Simulation summary

| Formula | Symmetry | Case | experimental value | Functional | Remark | Result |
|---|---|---|---|---|---|---|
| BaClSe<sub>2</sub>Y | #123 | - | - | GGA-PBEsol | - | formation energy from the elements -2.00 eV atom⁻¹ |
| BaCdBiF | P4/nmm | - | - | vdW-DF-C09 | - | formation energy from the elements -1.89 eV atom⁻¹ |
| Ag3GeF7 | R3m | +3% uniaxial strain along [11-20] | - | GGA-PBEsol | - | strain energy per atom 1.124 meV atom⁻¹; σ<sub>uniaxial</sub> (tensile > 0) 0.906 GPa |
| CrIn<sub>2</sub>S<sub>2</sub>Se<sub>2</sub> | #74 | NSP calculation | - | LDA | - | density of states N(E) averaged over approximately E<sub>F</sub> ± 0.4 eV 0.849 states/eV per atom |
| Al<sub>2</sub>CdGeO<sub>6</sub> | #164 | - | - | HSE12s | - | calculated band-gap energy 0.61 eV |
| SrSnO3 | R-3 | - | SrSnO3 (Pnma): volume 13.13 Å³/atom (diffraction) | WC | - | volume 15.0 Å³/atom |
| Mg3BN3 | P4/mmm | - | - | MS1 | - | electron band mass 0.29 m_e |
| Ba<sub>5</sub>OSb<sub>2</sub>Se | #123 | at the lattice parameters of Ba<sub>5</sub>Bi<sub>2</sub>OSe | - | TPSSh | - | calculated band-gap energy 1.14 eV |
| C<sub>16</sub>H<sub>4</sub>Cl<sub>4</sub>N<sub>4</sub> | #2 | - | - | r2SCAN+D3(BJ) | - | cell parameter a 5.755 angstrom; b-axis lattice constant 6.127 angstrom; cell length c 10.38 angstrom; density 1.867 g/cm^3; average nearest-neighbor distance ⟨d<sub>NN</sub>⟩ 1.318 angstrom; shortest bond length from H to its first coordination sphere 1.081 angstrom |
| Mo<sub>7</sub>Ta | #123 | -0.8% strain applied along the [110] axis | - | r²SCAN | - | cell parameter a 4.467 angstrom; cell length c 6.367 angstrom; density 11.14 g/cm^3; average nearest-neighbor distance ⟨d<sub>NN</sub>⟩ 2.737 angstrom; shortest bond length from Mo to its first coordination sphere 2.731 angstrom; distance from Mo to its farthest first-shell neighbor 2.754 angstrom |
| Ba<sub>4</sub>CuPdZn<sub>2</sub> | #187 | - | - | r2SCAN+D3(BJ) | - | density of states N(E) averaged over approximately E<sub>F</sub> ± 0.2 eV 0.878 states/eV per atom; Hill shear modulus 5.72 GPa; Young's modulus E in the Hill approximation 15.46 GPa; elastic stiffness constant C<sub>11</sub> 34.67 GPa; elastic stiffness constant C<sub>12</sub> 19.69 GPa; elastic stiffness constant C<sub>13</sub> 9.06 GPa |
| NiO<sub>4</sub>Sr<sub>3</sub> | #221 | - | - | LC-ωPBE | not the ground state | magnetization M 0.25 Bohr magnetons per atom |
| Al<sub>4</sub>As<sub>3</sub>Ga<sub>4</sub>P<sub>5</sub> | #156 | - | - | PET-OMat-S (machine-learned potential) | - | Hill shear modulus 43.63 GPa; Young's modulus E in the Hill approximation 108.9 GPa; elastic stiffness constant C<sub>11</sub> 134.4 GPa; elastic stiffness constant C<sub>12</sub> 47.39 GPa; elastic stiffness constant C<sub>13</sub> 31.80 GPa; elastic stiffness constant C<sub>33</sub> 156.2 GPa |
| Mg4Ta2Pd3Pt3 | P4/mmm | - | - | PBEsol+DMFT | - | maximum long-time d-shell magnetic moment in the paramagnetic phase 0.021 Bohr magnetons; max. instantaneous d moment 0.679 Bohr magnetons; quasiparticle mass enhancement 1.003 |
| Cu<sub>2</sub>GeSe<sub>4</sub>Sr | #154 | - | - | WC | - | electron band mass 0.07 m_e |
| ScSi<sub>2</sub> | #63 | [010]–[100] shear strain: +3% | - | HSEsol | - | calculated band-gap energy 0.00 eV |